Calculated properties

With vdW-DF-cx, we obtain for 1T-CrSe2 (-3% biaxial strain in the (0001) plane) a net magnetic moment of 0.7 μB per atom. Calculations on orthorhombic LaVO3 (+1% biaxial strain in the (001) plane, other dimensions held) with GGA-PBE yield a net magnetic moment of 0.4 μB per atom. Calculations on Hf9MnO20 in C2/m with r²SCAN yield a net magnetic moment of 0.1 μB per atom. Calculations on CoAl in R-3m (spins alternating (0001) planes) with DFT-LDA yield a net magnetic moment of 0.0 μB per atom. With AM05, we obtain for TiOF in R-3m (+1% biaxial strain in the (0001) plane, other dimensions held) a net magnetic moment of 0.3 μB per atom. Calculations on Mn3FeCu3O8 in P-1 with r²SCAN yield a net magnetic moment of 0.0 μB per atom. In the lab, unstrained Fe5B2P (tetragonal Cr5B3 type, I4/mcm) shows a saturation moment per atom of 1 μB (ceramic, 5 K, SQUID magnetometry). Calculations on Fe5B2P in I4/mcm (+4.5% biaxial strain in the (001) plane, other dimensions held) with rev-vdW-DF2 yield a net magnetic moment of 1.1 μB per atom. Calculations on GdSeS in P4/nmm (+1.12% shear strain between [100] and [001]) with GGA-PBE yield a net magnetic moment of 2.3 μB per atom.